Calculated properties

DFT-HSE06 gives MoPAs (Cmc2_1, #36) a density of states within about 0.2 eV of the Fermi level of 0.111 states/eV per atom.

vdW-DF3-opt2 gives Ti4BN3 (R-3m) a density of states within about 0.2 eV of the Fermi level of 0.354 states/eV per atom.

DFT (LDA) predicts that HfTi2Ga (P4/mmm) has a density of states within about 0.2 eV of the Fermi level of 0.846 states/eV per atom.

rev-vdW-DF2 predicts that TiAgAu (I4mm) (on the lattice of TiPtAu) has a density of states within about 0.2 eV of the Fermi level of 0.605 states/eV per atom, a mean Fermi velocity of 2.224 10⁵ m/s, a spin polarisation near the Fermi level of 24.86 % and a largest spin moment on one atom of 0.304 μB.

DFT-r2SCAN gives Cu2ScCaSi2 (P-3m1, #164) a density of states within about 0.2 eV of the Fermi level of 0.394 states/eV per atom.

r2SCAN+rVV10 gives hcp elemental rhodium (at 4 GPa) a density of states within about 0.2 eV of the Fermi level of 1.569 states/eV per atom, a Drude plasma energy (mean over directions) of 8.658 eV, a Drude plasma energy (in the basal plane) of 8.124 eV, a Drude plasma energy (along c) of 9.639 eV, a resistivity times mean free path, ρλ (mean over directions) of 3.639 10⁻¹⁶ Ω m² and a resistivity times mean free path, ρλ (in the basal plane) of 4.462 10⁻¹⁶ Ω m². Measurements on Rh (Fm-3m) find a product of resistivity and mean free path of 4.5 10⁻¹⁶ Ω m² (film, by Fuchs' model, Fuchs-Sondheimer fit of resistivity against thickness). Measurements on Rh (Fm-3m) at ambient pressure find a plasma energy of 5.19 eV (from infrared Drude fit, optical).

HISS predicts that Pd3Si (Pm-3m, #221) has a density of states within about 0.2 eV of the Fermi level of 0.231 states/eV per atom, a mean Fermi velocity of 3.436 10⁵ m/s, a shear modulus (Hill average) of 71.46 GPa, a Young's modulus (Hill average) of 191.4 GPa, an elastic constant C11 of 270.3 GPa and an elastic constant C12 of 161.8 GPa.

DFT-r2SCAN predicts that Zr2VAl3 (R-3m) (-1.2% uniaxial strain along [0001]) has a density of states within about 0.2 eV of the Fermi level of 0.745 states/eV per atom, a spin polarisation near the Fermi level of -3.74 %, a largest spin moment on one atom of 1.238 μB, an energy relative to the unstrained cell of 1.633 meV/atom and a uniaxial stress, positive in tension of -2.470 GPa.

DFT-PBEsol gives Cr7Ge (Pm-3, #200) (-1% (001) biaxial strain) a density of states within about 0.2 eV of the Fermi level of 0.902 states/eV per atom, an energy relative to the unstrained cell of 4.063 meV/atom and a mean in-plane stress, positive in tension of -5.751 GPa.

BEEF-vdW predicts that SrCaAu2Zn2 (P-3m1) has a density of states within about 0.2 eV of the Fermi level of 0.583 states/eV per atom.

DFT-r2SCAN predicts that CaYB2O6 (R-3) (remark: doubtful: the average over energy may be far from the value at the Fermi level itself, and can even change the other way) has a density of states within about 0.2 eV of the Fermi level of 0.705 states/eV per atom.

rVV10 gives Pt2Nb (Immm, #71) (+0.8% (001) biaxial strain) a density of states within about 0.2 eV of the Fermi level of 0.628 states/eV per atom, a mean Fermi velocity of 5.543 10⁵ m/s, an energy relative to the unstrained cell of 2.679 meV/atom and a mean in-plane stress, positive in tension of 3.276 GPa.

DFT-r2SCAN predicts that Nb3B4 (Immm) (-1.6% biaxial strain in the (100) plane) has a density of states within about 0.2 eV of the Fermi level of 0.267 states/eV per atom, an energy relative to the unstrained cell of 10.95 meV/atom and a mean in-plane stress, positive in tension of -10.82 GPa.

rVV10 predicts that Sn2ZrSe6 (R-3) has a density of states within about 0.2 eV of the Fermi level of 0.344 states/eV per atom.

DFT-r2SCAN predicts that TiAgCu4 (F-43m) (+1.5% shear strain between [001] and [110]) has a density of states within about 0.2 eV of the Fermi level of 0.654 states/eV per atom, an energy relative to the unstrained cell of 0.761 meV/atom and a shear stress of 1.195 GPa.

r2SCAN+rVV10 gives NiK2Sr2O2S2 (I4/mmm, #139) a density of states within about 0.2 eV of the Fermi level of 0.122 states/eV per atom, a spin polarisation near the Fermi level of -61.02 % and a largest spin moment on one atom of 1.598 μB.